ZrV2O6 in Cm, spins parallel by DFT-PBEsol => lattice constant a 9.650 Å, unit-cell edge length b 3.602 Å, c lattice constant 6.563 Å, mass per unit volume 4.799 g/cc, average nearest-neighbor distance 1.855 Å
CaHfSiO5 in C2/c by DFT (LDA) => computed band gap 4.77 eV
UFe4Si4 in I4/m, +2.4% biaxial strain in the (001) plane by PET-OMat-S (machine-learned potential) (remark: not the ground state) => cell volume per atom 14.2 Å3/atom
CoGa3 in P4_2/mnm by DFT (LDA) => computed band gap 0.00 eV [expt.: band gap = 0 eV (tetragonal, a metal, no gap)]
ordered Ba0.75Ca0.25Te in P4/mmm by PET-OMat-S (machine-learned potential) => elastic constant C44 11.64 GPa, Voigt-Reuss-Hill Poisson ratio ν_VRH 0.258, longitudinal sound speed in the polycrystalline material 3.312 km/s, polycrystalline transverse sound velocity 1.890 km/s, elastic Debye temperature θ_D 180.0 K
Mo8Ir in I4/mmm, at the lattice parameters of V8Ir by DFT (r2SCAN) => average nearest-neighbor distance 2.559 Å, avg. NN distance at the Mo site (8 neighbors) 2.581 Å
Pt2Si (diplatinum silicide) in Fm-3m by DFT-PBEsol => cell volume per atom 15.2 Å3/atom [expt.: Pt2Si (I4/mmm): volume = 15.49 Å³/atom (diffraction)]
Pt2Ge3 in P-3m1 by BLYP => N(E) within ~0.2 eV of E_F 0.517 states/eV per atom
Sc2ZrTaN4 in P2/m, under uniaxial strain of +2.25% in the [001] direction, other dimensions fixed by TASK => N(E) within ~0.2 eV of E_F 0.260 states/eV per atom
C26H8Cl2F14N2O4 in P-1 by DFT (LDA) => computed min. direct gap 1.734 eV
Sr2HgPBi in P21/m by hybrid DFT (HSE06) => computed min. direct gap 0.193 eV
Cr3Al2B2 in Cmmm, (001)-plane biaxial strain: -1% by PET-OMat-S (machine-learned potential) (remark: not the ground state) => cell volume per atom 10.6 Å3/atom
Co7In in Fm-3m, at 2.5 gigapascals by DFT-PBEsol => total magnetic moment per atom 1.27 Bohr magnetons per atom
Co4CuAl3 in R-3m by SevenNet-l3i5 (machine-learned potential) => G_VRH 83.29 GPa, VRH-averaged elastic modulus E 219.1 GPa, elastic constant C11 347.5 GPa, elastic constant C12 146.2 GPa, elastic constant C13 109.3 GPa, elastic constant C33 355.5 GPa
WSBr4 (tungsten sulfide tetrabromide) in P-1 by DD-r²SCANH => computed min. direct gap 3.026 eV
Sc4InC2Pb in P-6m2 by hybrid DFT (HSE06) => incompressibility 95 GPa